DFT results

* NiPd, (110)-oriented slab, about 8 Å thick ({100} on the underlying cubic axes), with Cu for the outermost Ni: DFT-PBE near-Fermi-level density of states (DOS, window half-width ≈ 0.2 eV) 1.383 states/eV per atom, electron spin polarization in an energy window around EF -69.77 %, largest atomic spin magnetic moment 0.799 μB
* hexagonal molybdenum mononitride (MoN) (P6_3/mmc), neutral Mo vacancy (VMo) (site 1 of 2), 32-atom cell: DFT (LDA) near-Fermi-level density of states (DOS, window half-width ≈ 0.4 eV) 0.408 states/eV per atom
* hexagonal TiWN2 (P-6m2): DFT-PBEsol lattice constant a 2.845 angstrom, unit-cell edge length c 5.571 angstrom, density ρ 11.04 g/cc, average nearest-neighbor distance 2.142 angstrom, shortest nearest-neighbor distance 2.130 angstrom
* (100)-oriented orthorhombic BaSn surface (Cmcm), 10.7 Å film: DFT-PBEsol near-Fermi-level density of states (DOS, window half-width ≈ 0.2 eV) 0.961 states/eV per atom
* (110)-oriented CsCl-type AuZn surface, 13.5 Å film: DFT (r2SCAN) (remark: doubtful: it includes the strain energy of another functional's geometry) surface energy per unit area 0.98 J m-2
* rhombohedral ZnCdGaAl3O8 (R3m), neutral interstitial F atom (F_i), 28-atom cell: DFT (r2SCAN) net spin magnetic moment per cell 1 μB, largest atomic spin magnetic moment 0.595 μB
* Ga2AlAsSb2 (Imm2), (010) surface, 8.6 Å film: LAK (remark: doubtful: it includes the strain energy of another functional's geometry) surface energy per unit area 0.59 J m-2
* chalcopyrite CdSiAs2 (I-42d): DFT-PBEsol atomic volume 23.7 Å3/atom
* Pd2Ni3 (C2/m), (100) surface, 7.4 Å film: DFT-PBE near-Fermi-level density of states (DOS, window half-width ≈ 0.2 eV) 1.690 states/eV per atom, electron spin polarization in an energy window around EF -80.72 %, largest atomic spin magnetic moment 0.868 μB
* (010)-oriented monoclinic Zn4S2SeTe surface (Cm), 8.1 Å film: DFT (LDA) ionization potential (IP) 5.80 eV
* AuAlTe2 (R3m): SevenNet-0 (machine-learned potential) (remark: without LO-TO splitting) top zone-centre optical mode 308 1/cm
* Cu2CdTiS4 (I-42m), (100) surface, 10.9 Å film: DFT-PBE electron affinity (EA) 5.52 eV
* orthorhombic MgHg2ZnS4 (Pmm2), substitutional As impurity at the S site (AsS) (next to 4 Hg), 12.5% As: DFT-PBEsol computed largest energy gap near the Fermi level 0.327 eV, computed energy of the lowest unoccupied state relative to the highest occupied state 0.000 eV
* Ga2AlN3 (P63mc), Pb substituting for Ga (site 1 of 2), 1 in 12: PW91 net spin magnetic moment per cell 0.933 μB, largest atomic spin magnetic moment 0.124 μB
* La-123 (La-123), neutral O vacancy (VO) (site 4 of 4), 26-atom cell, from the pure elements: DFT-PBE energy of formation 1.99 eV
* B2S2Te, neutral S vacancy in a sheet, 35-atom cell: DFT-PBE near-Fermi-level density of states (DOS, window half-width ≈ 0.4 eV) 0.356 states/eV per atom
* In2AlAsSb2 (Imm2), (010) surface, 6.6 Å film: HSE06@PBE electron affinity (EA) 4.27 eV
* trigonal InGaAlAs3 (P3m1), neutral As vacancy (VAs) (next to 3 Al and 1 In), 24-atom cell: DFT (r2SCAN) average outward relaxation of the first-neighbor shell around the defect -0.163 angstrom, maximum atomic displacement in the host lattice 0.875 angstrom
* trigonal InGaAsSb (P3m1): DFT-PBE lattice constant a 4.372 angstrom, unit-cell edge length c 14.46 angstrom
* FeB4 (Pnnm), (001) surface, 9.0 Å film: DFT-PBE (remark: doubtful) vacuum work function 5.38 eV
* monoclinic Ga3SeS2 (C2/m), 2D slab, 1 layer: HSE06@PBE computed Eg (direct) 3.205 eV
* (10-10)-oriented hexagonal iron telluride surface, 7.1 Å film: DFT (LDA) vacuum work function 4.70 eV [measured: FeTe (P4/nmm): work function = 4.43 eV (film, 10 layers, (001) face, UPS)]
* (11-20)-oriented rhombohedral GeSnPCl surface (R3m), 3.9 Å film: DFT-PBEsol average nearest-neighbor distance 2.531 angstrom, distance between the top and bottom atomic planes of the slab 2.497 angstrom, shortest nearest-neighbor distance 2.428 angstrom
* (010)-oriented orthorhombic dicobalt phosphide surface, 6.9 Å film: MACE-MPA-0 (machine-learned potential) surface energy per unit area 2.02 J m-2